Simulation summary

SOGGA gives LuSeF in P6̄m2, no. 187 an average high-frequency dielectric constant of 6.934, a static refractive index n(0) averaged over directions of 2.633 and a refractive index difference ne − no of 0.037.
DFT-PBEsol gives MgTe in P42/mnm (at 1 GPa) an average high-frequency dielectric constant of 5.380, a static refractive index n(0) averaged over directions of 2.320 and a refractive index difference ne − no of 0.001.
DFT-r2SCAN gives MgZnCd₂S₃Se in Cm, no. 8 an average high-frequency dielectric constant of 5.189 and a static refractive index n(0) averaged over directions of 2.278.
SG4 predicts that As₂S₂Se in R3̄m, no. 166 (remark: doubtful) has an average high-frequency dielectric constant of 22.84 and a static refractive index n(0) averaged over directions of 4.779. Experimentally, As2S2Se (amorphous) has a refractive index of 2.55 (at 1550 nm).
DFT-PBEsol gives Ag₂AuTlTiS₄ in P4̄2m, no. 111 an average high-frequency dielectric constant of 7.327 and a static refractive index n(0) averaged over directions of 2.707.
r²SCAN+D3(BJ) predicts that BaWS₄ in I4₁/a, no. 88 has an average high-frequency dielectric constant of 5.292 and a static refractive index n(0) averaged over directions of 2.300.
DFT-PBEsol gives Cd7ZnTe8 in P3m1 (remark: doubtful) an average high-frequency dielectric constant of 8.730, a mean phonon thermal conductivity κph at a temperature of 300 K of 3.669 W/(m·K), a phonon thermal conductivity perpendicular to the c-axis at 300 K of 3.716 W/(m·K), a c-axis lattice thermal conductivity at 300 K of 3.575 W/(m·K), an orientation-averaged phonon thermal conductivity at 300 K for isotopically pure material of 3.713 W/(m·K) and a static refractive index n(0) averaged over directions of 2.955.
DFT-r2SCAN gives NaIn₂GaBr₄ in P2/m, no. 10 an average high-frequency dielectric constant of 5.097 and a static refractive index n(0) averaged over directions of 2.258.
DFT-PBEsol gives KTlS₃ in Cmc2₁, no. 36 (+2.25% [001]/[010] shear strain) (remark: doubtful) an average high-frequency dielectric constant of 7.758 and a static refractive index n(0) averaged over directions of 2.785.
DFT-PBEsol gives Cs₂GeCl₅I in I4mm, no. 107 ((110) plane strained biaxially by -0.75%) (remark: doubtful) an average high-frequency dielectric constant of 3.488 and a static refractive index n(0) averaged over directions of 1.868.
DFT-PBEsol predicts that Cd₂BeS₂Te in I4̄m2, no. 119 (remark: doubtful) has an average high-frequency dielectric constant of 7.570 and a static refractive index n(0) averaged over directions of 2.751.
DFT-r2SCAN gives Tl₃VSe₃S in R3m, no. 160 an average high-frequency dielectric constant of 7.906 and a static refractive index n(0) averaged over directions of 2.812.
DFT-r2SCAN gives Ca₈N₂P₂TeSe in Amm2, no. 38 an average high-frequency dielectric constant of 6.593 and a static refractive index n(0) averaged over directions of 2.568.
r²SCAN+D3(BJ) gives Sr₂ZnTe₂F₂ in P4̄m2, no. 115 ((100) plane strained biaxially by +1.2%) an average high-frequency dielectric constant of 5.140 and a static refractive index n(0) averaged over directions of 2.267.
DFT-r2SCAN predicts that Cs₃GaF₆ in P1̄, no. 2 has an average high-frequency dielectric constant of 2.240 and a static refractive index n(0) averaged over directions of 1.497.
DFT-PBEsol gives AgTaO₃ (silver tantalate) in Pm3̄m, no. 221 an average high-frequency dielectric constant of 6.672, a static refractive index n(0) averaged over directions of 2.583 and a refractive index difference ne − no of 0.000.
r²SCAN+D4 gives TlLiMg₃O₄ in Cm, no. 8 an average high-frequency dielectric constant of 4.134 and a static refractive index n(0) averaged over directions of 2.033.
DFT-PBEsol predicts that SrCaMgP₂ in Cmc2₁, no. 36 (remark: doubtful) has an average high-frequency dielectric constant of 8.322, a mean phonon thermal conductivity κph at a temperature of 300 K of 3.058 W/(m·K), an orientation-averaged phonon thermal conductivity at 300 K for isotopically pure material of 3.083 W/(m·K) and a static refractive index n(0) averaged over directions of 2.885.
r²SCAN+D3(BJ) gives Cu₃As (tricopper arsenide) in Pm3̄m, no. 221 (remark: doubtful) an average high-frequency dielectric constant of 7.835 and a static refractive index n(0) averaged over directions of 2.799.
r²SCAN+D3(BJ)-ATM gives BaSrLa₄Zn₂O₁₀ in I422, no. 97 an average high-frequency dielectric constant of 4.405, a static refractive index n(0) averaged over directions of 2.099 and a refractive index difference ne − no of -0.038.
DFT-r2SCAN predicts that SrSn₂Te₃ in C2/m, no. 12 (remark: doubtful: the cells may differ in a second way, such as a distortion that only some of them made, so their differences needn't come from the stated change) has an average high-frequency dielectric constant of 18.89.
DFT-PBEsol predicts that MgCdZn₂Te₂Se₂ in C2, no. 5 (remark: doubtful) has an average high-frequency dielectric constant of 7.471 and a static refractive index n(0) averaged over directions of 2.733.
DFT-r2SCAN gives Sn₃GeSe₈ in C2, no. 5 an average high-frequency dielectric constant of 6.306 and a static refractive index n(0) averaged over directions of 2.511.
DFT-r2SCAN predicts that Ca4PSbBr2 in P2/m (remark: doubtful) has an average high-frequency dielectric constant of 5.498 and a static refractive index n(0) averaged over directions of 2.345.
DFT-r2SCAN predicts that Ba₄Sr₂ZrO₈ in I4/mmm, no. 139 has an average high-frequency dielectric constant of 3.586, a static refractive index n(0) averaged over directions of 1.894 and a refractive index difference ne − no of 0.002.
HLE16 gives CdP₂ (cadmium diphosphide) in Pna2₁, no. 33 (-1% axial strain in the [010] direction) an average high-frequency dielectric constant of 7.162 and a static refractive index n(0) averaged over directions of 2.676. As measured, unstrained CdP2 (P43212) has a refractive index of 3.422 (single crystal, at 632.8 nm, in the basal plane, 293 K). As measured, unstrained CdP2 (tetragonal) has an electronic permittivity of 8.1 (single crystal, in the basal plane, 300 K, infrared reflectivity oscillator fit).
HLE16 gives NaK₃ZrSe₄ in P4̄3m, no. 215 an average high-frequency dielectric constant of 2.306, a static refractive index n(0) averaged over directions of 1.519 and a refractive index difference ne − no of 0.000.
DFT-PBEsol gives Mg₂SnSiAs₄ in I4̄, no. 82 (remark: doubtful) an average high-frequency dielectric constant of 11.05, a mean phonon thermal conductivity κph at a temperature of 300 K of 8.689 W/(m·K), a phonon thermal conductivity perpendicular to the c-axis at 300 K of 8.766 W/(m·K), a c-axis lattice thermal conductivity at 300 K of 8.536 W/(m·K), an orientation-averaged phonon thermal conductivity at 300 K for isotopically pure material of 8.807 W/(m·K) and a static refractive index n(0) averaged over directions of 3.325.
DFT-r2SCAN predicts that ZrSnTe₄ in I4̄, no. 82 (remark: doubtful) has an average high-frequency dielectric constant of 9.509 and a static refractive index n(0) averaged over directions of 3.084.
N12 gives MgBeZnSe3 in P3m1 an average high-frequency dielectric constant of 5.827, a static refractive index n(0) averaged over directions of 2.414 and a refractive index difference ne − no of -0.013.
r²SCAN+D3(BJ)-ATM predicts that CsRbHfCl₆ in F4̄3m, no. 216 has an average high-frequency dielectric constant of 2.826, a static refractive index n(0) averaged over directions of 1.681 and a refractive index difference ne − no of 0.000.
DFT-PBEsol gives CdZn₂SSe₂ in Cm, no. 8 (remark: doubtful) an average high-frequency dielectric constant of 7.184, a mean phonon thermal conductivity κph at a temperature of 300 K of 8.020 W/(m·K), an orientation-averaged phonon thermal conductivity at 300 K for isotopically pure material of 8.219 W/(m·K) and a static refractive index n(0) averaged over directions of 2.680.